Calculated properties

1. RuNiAgAl2 in I4mm, (110) surface, 6.3 Å film: DFT-PBEsol average distance from each atom to its closest neighbor 2.488 Å, z_max − z_min of the slab's atomic positions 4.342 Å, shortest interatomic distance 2.318 Å
2. AuPS4 in I-4, Cd on the Au site (CdAu), 1 out of 4: DFT (r2SCAN) unit cell dimension a 6.434 Å, c-axis lattice parameter 6.862 Å, ⟨d⟩ from the doped site to its 4 NNs 2.558 Å, relative change in mean atomic volume 2.763 %
3. BiSb3S3Te3 in Cm: PBE+D3(BJ) unit cell dimension a 7.120 Å, b-axis length 4.114 Å, c-axis lattice parameter 19.20 Å
4. RuWO4 in P-421m, F on the O site (FO) (next to 2 Ru and 1 W), 1 out of 16: DFT-PBEsol unit cell dimension a 4.817 Å, c-axis lattice parameter 5.623 Å, ⟨d⟩ from the doped site to its 3 NNs 2.139 Å, relative change in mean atomic volume 1.645 %
5. GaInO3 in R-3, (0001)-oriented surface, 4.7 Å thick layer: SevenNet-l3i5 (machine-learned potential) surface energy σ 1.1 J/m^2
6. bcc tantalum metal, (111)-oriented surface, 10.4 Å thick layer: DFT-PBE (remark: doubtful: it includes the strain energy of another functional's geometry) surface energy σ 2.7 J/m^2 [experiment: Ta (bcc, Im-3m): mean surface energy = 2.8 J/m²]
7. sphalerite (zinc(II) sulfide), (110)-oriented surface, 17.1 Å thick layer: DFT-PBEsol calculated Eg^dir 2.260 eV [experiment: bulk ZnS (sphalerite, F-43m): band gap = 3.6 eV]
8. α-tungsten monoboride in I41/amd, Ta on the W site (TaW), 12.5% Ta doping: DFT (LDA) N(E) within ~0.4 eV of EF 0.304 states/eV per atom
9. AlGa2InAsN3 in Cm: PET-OMAD-S (machine-learned potential) cell volume per atom 16 A^3/atom
10. Ga3AlP4 in Pmm2, neutral Al-on-P antisite (next to 4 Ga), 32-atom cell, from the pure elements: DFT-PBE (remark: doubtful: it includes the strain energy of another functional's geometry) energy of formation 3.4 eV
11. antiperovskite InSc3C: DFT (r2SCAN) cell volume per atom 19 A^3/atom
12. Rb3NaLi4O4 in Pm: DFT-PBEsol average high-frequency dielectric constant 3.218, mean long-wavelength refractive index 1.794
13. bcc iron: PW91 magnetic moment 2.2 Bohr magnetons per atom [experiment: saturation moment per atom = 2.2 μB (bcc)]
14. Zn3Cd2S4Se in R3m: DFT-PBE harmonic average of the effective mass of holes over crystal directions 0.334 m0, modulus of rigidity (Hill average) 23.31 GPa, E_Hill 61.79 GPa, elastic constant C11 90.37 GPa, elastic constant C12 44.20 GPa
15. Na5Cd2As3 in I4/mmm, Ba substituting for Na (11-fold site), 10% Ba: DFT (r2SCAN) unit cell dimension a 4.876 Å, c-axis lattice parameter 21.31 Å, ⟨d⟩ from the doped site to its 11 NNs 3.390 Å, relative change in mean atomic volume 7.933 %
16. TaSi3C4 in P3m1: DFT (r2SCAN) N(E) within ~0.4 eV of EF 0.241 states/eV per atom